crystal; space group; system; functional; remark; result; experimental value
Sc3Pt2; #164; -; r²SCAN+SOC; -; electronic DOS in a window of about ±0.4 eV centered on the Fermi energy 0.508 states/eV per atom; -
CeSeCl; P4/nmm; -; PBEsol+SOC; doubtful: differences from other cells or methods may come from unequal k-meshes, smearings or other settings; total magnetic moment per atom 0.29 μ_B/atom; -
TiTe; #187; -; r²SCAN; -; electronic DOS in a window of about ±0.4 eV centered on the Fermi energy 0.505 states/eV per atom; -
TaNbCr3Co; P2/m; 1 + 1 superlattice; PBEsol+DMFT; -; "maximum dynamically screened moment of a d shell in the paramagnetic state 0.339 μ_B; maximum short-time (τ = 0) d-shell moment 1.976 μ_B; quasiparticle mass enhancement 1.306"; -
BaPt2Cu2Au; #66; -; AM05; -; electronic DOS in a window of about ±0.4 eV centered on the Fermi energy 0.424 states/eV per atom; -
BaSrCu2Ge4; #12; superlattice with a 2 + 2 repeat; PET-MAD-S 1.6 (machine-learned potential); -; cell volume per atom 21.6 Å^3/atom; -
Ge2Po2TeS; Pm; 1 + 1 superlattice; r²SCAN+rVV10; doubtful: it includes the strain energy of another functional's geometry; enthalpy of formation -0.02 eV atom⁻¹; -
HfZrCuAgSn4; Pmm2; 1 + 1 superlattice; optB88-vdW; doubtful: it includes the strain energy of another functional's geometry; enthalpy of formation -0.22 eV atom⁻¹; -
LaAu4In; F-43m; -; GGA-PBEsol; -; "Voigt-Reuss-Hill Poisson ratio ν_VRH 0.402; polycrystalline P-wave velocity 3.268 km s⁻¹; speed of sound (shear waves, polycrystal) 1.321 km s⁻¹; θ_D from the mean sound velocity 162.4 K"; -
GaSe; -; 2D sheet, two monolayers in the same orientation, selenium above selenium; r²SCAN+D3(BJ); -; calculated energy band gap 2.06 eV; -
Ti2Au; #139; -; GGA-PBEsol; -; cell volume per atom 16.6 Å^3/atom; -
orthorhombic RuB2; -; -; WC; -; calculated energy band gap 0.00 eV; band gap = 0 eV (a metal, no gap)
NdYGa4Sb2; P4/mmm; 1 + 1 superlattice; SevenNet-l3i5 (machine-learned potential); -; "C44 17.56 GPa; Voigt-Reuss-Hill Poisson ratio ν_VRH 0.381; polycrystalline P-wave velocity 3.325 km s⁻¹; speed of sound (shear waves, polycrystal) 1.458 km s⁻¹; θ_D from the mean sound velocity 171.7 K"; -
Co4Ag2AlSn; P4/mmm; 1 + 1 superlattice; MS0; -; "electronic DOS in a window of about ±0.4 eV centered on the Fermi energy 0.491 states/eV per atom; spin polarization near E_F -29.53 %; largest local magnetic moment (spin contribution) 1.552 μ_B"; -
CrW3; #71; -; AM05; doubtful: it includes the strain energy of another functional's geometry; enthalpy of formation 0.08 eV atom⁻¹; -
MoWCoNi; #123; superlattice with a 2 + 2 repeat; GGA-PBEsol; -; "crystal density 12.94 g/cc; mean nearest-neighbor separation 2.613 angstrom; unit-cell edge length a 3.718 angstrom; unit cell dimension c 14.76 angstrom; average bond length from Mo to its 12 closest atoms 2.623 angstrom; average bond length from W to its 12 closest atoms 2.622 angstrom"; -
V3Cr3Au2; #148; superlattice with a 2 + 2 repeat; SevenNet-0 (machine-learned potential); -; cell volume per atom 14.0 Å^3/atom; -
BaPtGaSnGe; Amm2; 2 + 2 superlattice; r²SCAN+SOC; doubtful: it includes the strain energy of another functional's geometry; enthalpy of formation -0.70 eV atom⁻¹; -
YScN2; #123; superlattice with a 3 + 3 repeat; HSE; -; cell volume per atom 13.0 Å^3/atom; -
La2Ir2Zn; #71; -; vdW-DF-cx; -; electronic DOS in a window of about ±0.4 eV centered on the Fermi energy 0.635 states/eV per atom; -
Mg2YAg; F-43m; -; r²SCAN-L; -; calculated energy band gap 0.00 eV; -
AgCuIn2; #187; -; HSE; -; cell volume per atom 19.6 Å^3/atom; -
Ca2Eu2As2O; #35; superlattice with a 2 + 2 repeat; PBEsol+U; -; total magnetic moment per atom 2.00 μ_B/atom; -
Ta2W; #123; -; GGA-PBEsol; -; enthalpy of formation -0.07 eV atom⁻¹; -